Calculated properties

orthorhombic GaTa (Cmmm) by MACE-MPA-0 (machine-learned potential) -> wavenumber of the lowest-lying optical phonon at the Brillouin zone centre (negative if imaginary) 61.41 cm^-1
hexagonal NaSSeV (P-6m2) by PET-OMAD-S+D3(BJ) (machine-learned potential) -> wavenumber of the lowest-lying optical phonon at the Brillouin zone centre (negative if imaginary) 57.30 cm^-1
trigonal CGe2 (P-3m1) by r²SCAN -> wavenumber of the lowest-lying optical phonon at the Brillouin zone centre (negative if imaginary) 69.73 cm^-1
trigonal ordered Sn0.25Si0.75 (P3m1), at p = 3 GPa by GFN1-xTB (tight binding) -> wavenumber of the lowest-lying optical phonon at the Brillouin zone centre (negative if imaginary) 42.54 cm^-1
rhombohedral ordered Mg0.2Hg0.2Zn0.6Se (R3m) by PET-MAD-S 1.6 (machine-learned potential) -> wavenumber of the lowest-lying optical phonon at the Brillouin zone centre (negative if imaginary) 23.13 cm^-1
NiAg (R-3m) by EAM (force field) -> wavenumber of the lowest-lying optical phonon at the Brillouin zone centre (negative if imaginary) 94.14 cm^-1
orthorhombic TiW (Cmmm), uniaxially strained by +3.6% along [001] by EAM (force field) -> wavenumber of the lowest-lying optical phonon at the Brillouin zone centre (negative if imaginary) 77.11 cm^-1
tetragonal ordered Sr0.5Ba0.5HfO3 (P4/mmm), ε_biax = +0.8% in the (110) plane by PBE -> wavenumber of the lowest-lying optical phonon at the Brillouin zone centre (negative if imaginary) 26.87 cm^-1
cubic AlP, uniaxially strained by -4.5% along [110] by RPBE -> wavenumber of the lowest-lying optical phonon at the Brillouin zone centre (negative if imaginary) 424.4 cm^-1, direction-averaged optical dielectric constant 8.036, direction-averaged n(0) 2.835 [lab value: unstrained AlP (F-43m): electronic permittivity 7.54; unstrained AlP (zincblende, F-43m): refractive index 3 (at 500 nm)]
cubic C4HfTa3 (Pm-3m) by SevenNet-0 (machine-learned potential) -> wavenumber of the lowest-lying optical phonon at the Brillouin zone centre (negative if imaginary) 62.95 cm^-1
PtS2, sheet, +4.8% biaxial strain in its plane by PET-MAD-S 1.6+D3(BJ) (machine-learned potential) -> wavenumber of the lowest-lying optical phonon at the Brillouin zone centre (negative if imaginary) 275.8 cm^-1
rutile-type ZrO2 (P42/mnm), +1.2% biaxial strain in the (100) plane by PBE -> wavenumber of the lowest-lying optical phonon at the Brillouin zone centre (negative if imaginary) 111.3 cm^-1, direction-averaged optical dielectric constant 5.123, direction-averaged n(0) 2.263 [lab value: unstrained ZrO2 (cubic, Fm-3m): refractive index 2.15 (gemstone cubic zirconia); unstrained ZrO2 (tetragonal, P42/nmc): electronic permittivity 4.9 (orientation average)]
trigonal Mg6SSe4Te (P3m1) by PBE -> wavenumber of the lowest-lying optical phonon at the Brillouin zone centre (negative if imaginary) 28.63 cm^-1
tetragonal CNNbZr (P4/mmm) by PET-MAD-S 1.6 (machine-learned potential) -> wavenumber of the lowest-lying optical phonon at the Brillouin zone centre (negative if imaginary) 169.2 cm^-1
cubic C3Cr4N (Pm-3m) by PET-OMat-S (machine-learned potential) (remark: not the ground state) -> wavenumber of the lowest-lying optical phonon at the Brillouin zone centre (negative if imaginary) 19.39 cm^-1
InGa2N3 (I-4m2), +2% biaxial strain in the (001) plane, other dimensions held by CHGNet 0.3.0 (machine-learned potential) -> wavenumber of the lowest-lying optical phonon at the Brillouin zone centre (negative if imaginary) 86.62 cm^-1